First-principles data

BiCu2I5 (I4/m)
functional: r²SCAN+rVV10
ρ$_{calc}$: 5.93 g/cm³
E$_{hull}$ (compound itself excluded from the hull): 60 meV per atom
cohesive energy: 2.55 eV per atom

P$_3$NF$_6$ (P6$_3$/m)
functional: r²SCAN+D4
mean atomic volume: 15.9 Å3/atom

hexagonal rhodium monoboride(10-12)
functional: DFT (r2SCAN)
electron work function: 4.99 eV

YNiSi$_3$ (Cmmm)
functional: DFT (r2SCAN)
mean atomic volume: 16.2 Å3/atom
lab value: YNiSi3 (Amm2): volume = 16.59 Å³/atom (diffraction)